magnesium antimonide (MgSb<sub>2</sub>) in Amm2 was studied in DFT (PBEsol), where its density equals 5.764 g/cm³, its mean distance to the nearest neighbour equals 3.014 Å, its lattice constant a equals 4.249 Å, its lattice constant b equals 4.072 Å, its lattice constant c equals 17.84 Å and its shortest distance from Mg to another atom equals 2.948 Å.

Within DFT (PBEsol), ordered Ba0.5Sr0.5HfO3 in P4/mmm, no. 123 is found to have a density of 8.020 g/cm³, a mean distance to the nearest neighbour of 2.224 Å, a lattice constant a of 4.125 Å, a lattice constant c of 8.249 Å and a mean distance from the Hf site to its 6 nearest neighbours of 2.063 Å.

Within DFT (PBEsol), inverse perovskite Ba3PbO in Pm-3m (-0.8% biaxial strain in the (001) plane) is found to have a density of 6.637 g/cm³, a mean distance to the nearest neighbour of 2.927 Å, a shortest distance from Pb to its first shell of neighbours of 3.814 Å, a longest distance from Pb to its first shell of neighbours of 3.838 Å and a strain normal to the (001) plane of 0.470 %.

gamma-Ge<sub>3</sub>N<sub>4</sub> was studied in DFT (LDA), where its density equals 6.639 g/cm³, its mean distance to the nearest neighbour equals 1.914 Å, its lattice constant a equals 8.184 Å and its mean distance from the Ge site to its first shell of neighbours equals 1.958 Å. Experiment gives it a density of 6.57 g/cm³ (γ, spinel) and a = 8.213 Å (powder, X-ray diffraction).

tungsten rhenium oxide (WReO<sub>6</sub>) in P4/mmm was studied in DFT (PBE), where its density equals 7.049 g/cm³, its mean distance to the nearest neighbour equals 1.890 Å, its lattice constant a equals 3.800 Å, its lattice constant c equals 7.603 Å and its mean distance from the Re site to its 6 nearest neighbours equals 1.891 Å.

Within DFT (PBEsol), Ni<sub>8</sub>CP in P4/mmm is found to have a density of 7.347 g/cm³, a mean distance to the nearest neighbour of 2.040 Å, a lattice constant a of 3.888 Å, a lattice constant c of 7.663 Å and a mean distance from the P site to its 6 nearest neighbours of 1.988 Å.

titanium chromium aluminum carbide (TiCrAlC) in P-3m1 (ordering with P3m1 symmetry, 17% of pairs unlike) was studied in DFT (PBEsol), where its density equals 4.756 g/cm³, its mean distance to the nearest neighbour equals 2.192 Å, its lattice constant a equals 2.926 Å and its lattice constant c equals 26.15 Å.

Ga<sub>4</sub>InP<sub>4</sub>As in R3m was studied in DFT (PBEsol), where its density equals 4.550 g/cm³, its mean distance to the nearest neighbour equals 2.380 Å, its lattice constant a equals 3.936 Å, its lattice constant c equals 48.36 Å and its mean distance from the In site to its 4 nearest neighbours equals 2.492 Å.

LaPd2P2 in I4/mmm was studied in DFT (PBEsol), where its density equals 8.042 g/cm³, its mean distance to the nearest neighbour equals 2.523 Å, its lattice constant a equals 4.156 Å, its lattice constant c equals 9.889 Å and its mean distance from the Pd site to its 4 nearest neighbours equals 2.474 Å. In the lab, LaPd2P2 (I4/mmm) shows a = 4.188, c = 9.857 Å.

SnGeN<sub>2</sub> in P2<sub>1</sub>/c was studied in DFT (PBE), where its density equals 5.341 g/cm³, its mean distance to the nearest neighbour equals 1.940 Å, its lattice constant a equals 7.960 Å, its lattice constant b equals 6.419 Å, its lattice constant c equals 5.538 Å and its β of the conventional cell equals 105.4 °.

Within DFT (PBEsol), LaPt4In in F-43m (+1% biaxial strain in the (001) plane) is found to have a density of 15.31 g/cm³, a mean distance to the nearest neighbour of 2.834 Å, a shortest distance from Pt to its first shell of neighbours of 2.680 Å, a longest distance from Pt to its first shell of neighbours of 2.736 Å and a strain normal to the (001) plane of -1.181 %.

Within rVV10, WVSTe<sub>3</sub> in P3m1 is found to have a density of 7.408 g/cm³, a mean distance to the nearest neighbour of 2.646 Å, a lattice constant a of 3.507 Å, a lattice constant c of 13.67 Å and a mean distance from the V site to its 6 nearest neighbours of 2.708 Å.

Within DFT (PBEsol), zirconium molybdenum nitride (ZrMoN<sub>2</sub>) in P4/mmm is found to have a density of 8.253 g/cm³, a mean distance to the nearest neighbour of 2.210 Å, a lattice constant a of 3.125 Å, a lattice constant c of 4.434 Å and a mean distance from the Zr site to its 6 nearest neighbours of 2.212 Å.

silver manganese nitride (Ag<sub>2</sub>MnN<sub>2</sub>) in P-3m1 was studied in DFT (PBEsol), where its density equals 8.605 g/cm³, its mean distance to the nearest neighbour equals 2.164 Å, its lattice constant a equals 2.876 Å, its lattice constant c equals 8.047 Å and its mean distance from the Ag site to its 3 nearest neighbours equals 2.485 Å.

tungsten molybdenum telluride (WMoTe<sub>4</sub>) in P-6m2 was studied in rVV10, where its density equals 8.220 g/cm³, its mean distance to the nearest neighbour equals 2.767 Å, its lattice constant a equals 3.597 Å, its lattice constant c equals 14.24 Å and its mean distance from the Te site to its 3 nearest neighbours equals 2.767 Å.

Pb<sub>5</sub>Se<sub>2</sub>Te<sub>3</sub> in R-3m was studied in DFT (r2SCAN), where its density equals 8.029 g/cm³, its mean distance to the nearest neighbour equals 3.180 Å, its lattice constant a equals 4.520 Å, its lattice constant c equals 55.30 Å and its mean distance from the Pb site to its 6 nearest neighbours equals 3.196 Å.

strontium zirconium titanium oxide (Sr<sub>2</sub>ZrTiO<sub>6</sub>) in P4/mmm was studied in DFT (PBEsol), where its density equals 5.228 g/cm³, its mean distance to the nearest neighbour equals 2.134 Å, its lattice constant a equals 4.036 Å, its lattice constant c equals 8.002 Å and its mean distance from the Zr site to its 6 nearest neighbours equals 2.043 Å.

CSi<sub>4</sub> in R-3m was studied in DFT (PBEsol), where its density equals 2.624 g/cm³, its mean distance to the nearest neighbour equals 2.082 Å, its lattice constant a equals 3.491 Å, its lattice constant c equals 44.73 Å and its mean distance from the C site to its 4 nearest neighbours equals 2.043 Å.

Within DFT (PBEsol), chalcopyrite CuGaSe<sub>2</sub> in I-42d is found to have a density of 5.568 g/cm³, a mean distance to the nearest neighbour of 2.402 Å, a lattice constant a of 5.590 Å, a lattice constant c of 11.12 Å and a mean distance from the Se site to its 4 nearest neighbours of 2.416 Å. Experimentally, it has a density of 5.45 g/cm³ (chalcopyrite) and a = 5.61 Å (chalcopyrite, 300 K).

Within DFT (PBEsol), Zr<sub>6</sub>CN<sub>5</sub> in C2/m is found to have a density of 7.275 g/cm³, a mean distance to the nearest neighbour of 2.276 Å, a lattice constant a of 5.601 Å, a lattice constant b of 9.707 Å, a lattice constant c of 5.607 Å and a β of the conventional cell of 109.5 °.

indium tungsten oxide (InWO<sub>2</sub>) in R-3m was studied in DFT (PBEsol), where its density equals 10.46 g/cm³, its mean distance to the nearest neighbour equals 2.296 Å, its lattice constant a equals 2.852 Å, its lattice constant c equals 22.36 Å and its mean distance from the W site to its 6 nearest neighbours equals 2.111 Å.

intermetallic Hf<sub>7</sub>V in P-6m2 was studied in DFT (PBEsol) (remark: doubtful), where its density equals 13.12 g/cm³, its mean distance to the nearest neighbour equals 2.972 Å, its lattice constant a equals 3.134 Å, its lattice constant c equals 19.35 Å and its mean distance from the Hf site to its 12 nearest neighbours equals 3.095 Å.

intermetallic RuRhNiAl in F-43m was studied in DFT (PBEsol), where its density equals 9.534 g/cm³, its mean distance to the nearest neighbour equals 2.540 Å, its lattice constant a equals 5.865 Å and its mean distance from the Rh site to its 8 nearest neighbours equals 2.540 Å.

Sc<sub>2</sub>Ge<sub>2</sub>Se<sub>5</sub> in P-3m1 was studied in rev-vdW-DF2, where its density equals 4.950 g/cm³, its mean distance to the nearest neighbour equals 2.721 Å, its lattice constant a equals 3.916 Å, its lattice constant c equals 15.92 Å and its mean distance from the Se site to its first shell of neighbours equals 2.775 Å.

Within DFT (PBE), gallium aluminum oxide (GaAlO<sub>3</sub>) in R3c is found to have a density of 5.121 g/cm³ and a mean distance to the nearest neighbour of 1.901 Å.

CaF2-type CoSi<sub>2</sub> was studied in DFT (PBE), where its density equals 4.969 g/cm³, its mean distance to the nearest neighbour equals 2.320 Å, its lattice constant a equals 5.358 Å and its mean distance from the Co site to its 8 nearest neighbours equals 2.320 Å. In experiments on it, the density is 4.94 g/cm³ (fluorite, pycnometry) and a = 5.364 Å (cubic).

ZrWN2 in P-3m1 was studied in DFT (PBE), where its density equals 11.24 g/cm³, its mean distance to the nearest neighbour equals 2.227 Å, its lattice constant a equals 2.952 Å, its lattice constant c equals 5.934 Å and its mean distance from the W site to its 6 nearest neighbours equals 2.193 Å.

Within DFT (PBE), CsCl-type CsI is found to have a density of 4.255 g/cm³, a mean distance to the nearest neighbour of 4.038 Å, a lattice constant a of 4.663 Å and a mean distance from the Cs site to its 8 nearest neighbours of 4.038 Å. Experiment gives it a density of 4.526 g/cm³ and a = 4.56 Å (CsCl type).

vacancy-ordered double perovskite Cs<sub>2</sub>WCl<sub>6</sub> was studied in DFT (PBEsol), where its density equals 4.218 g/cm³, its mean distance to the nearest neighbour equals 2.636 Å, its lattice constant a equals 10.14 Å and its mean distance from the Cs site to its 12 nearest neighbours equals 3.590 Å. When it is measured, a = 10.245 Å (293 K, diffraction).

niobium oxide (Nb<sub>2</sub>O<sub>5</sub>) in Cmmm was studied in DFT (PBEsol), where its density equals 4.628 g/cm³, its mean distance to the nearest neighbour equals 1.924 Å, its lattice constant a equals 3.817 Å, its lattice constant b equals 13.00 Å, its lattice constant c equals 3.845 Å and its mean distance from the Nb site to its 6 nearest neighbours equals 1.983 Å. As measured, Nb2O5 (phase not stated) has a density of 4.6 g/cm³ (given as specific gravity).

Al<sub>4</sub>AsN<sub>3</sub> in P-43m was studied in DFT (PBE), where its density equals 3.505 g/cm³, its mean distance to the nearest neighbour equals 2.026 Å, its lattice constant a equals 4.740 Å and its mean distance from the N site to its 4 nearest neighbours equals 1.992 Å.

Within DFT (PBEsol), intermetallic RhAl in P3m1 is found to have a density of 7.574 g/cm³, a mean distance to the nearest neighbour of 2.483 Å, a lattice constant a of 2.806 Å, a lattice constant c of 8.355 Å and a mean distance from the Rh site to its 12 nearest neighbours of 2.719 Å. Experiment gives RhAl (Pm-3m) a density of 8.1 g/cm³ (X-ray).